| Compound | Symmetry | System | Functional | Result | lab value |
|---|---|---|---|---|---|
| alpha′-CoFe | - | +3% biaxial strain in the (110) plane | LDA | net spin moment 2.19 Bohr magnetons per atom | unstrained CoFe (CsCl type (B2), Pm-3m): saturation moment per atom 2.35 μB (atomically ordered) |
| orthorhombic CaSc2O4 | Pnma | +3.6% shear strain between [100] and [010] | PBEsol | E_strained − E_unstrained 3.523 meV atom⁻¹; shear stress σs 2.708 GPa | - |
| LaTaO4 | Cmc21 | - | mBJ | computed lowest direct band-gap energy E_dir 4.578 eV | - |
| orthorhombic ordered AlP0.5As0.5 | Pmn21 | +2.4% uniaxial strain along [010], other dimensions held | HSE06 | computed lowest direct band-gap energy E_dir 2.391 eV; hole effective mass (harmonic mean over directions) 0.377 m_e | - |
| tetragonal CO2 | P42/mnm | at 1.5 GPa | SCAN+rVV10 | volume 11.9 Å^3/atom | CO2 (Pa-3) at ambient pressure: volume 14.82 Å³/atom (150 K, diffraction) |
| Ba4CdO5 | I4/m | on the lattice of Ba4SrO5 | HSE06 | mean nearest-neighbour (NN) spacing 2.592 Å; average nearest-neighbor distance at the 6-coordinate Cd site 2.582 Å | - |
| tetragonal Na2AlH5 | P4/mmm | - | r2SCAN | conduction-band effective mass 0.45 m_e | - |
| tetragonal NpRu2Si2 | I4/mmm | - | r2SCAN+SOC | computed bandgap 0.00 eV | - |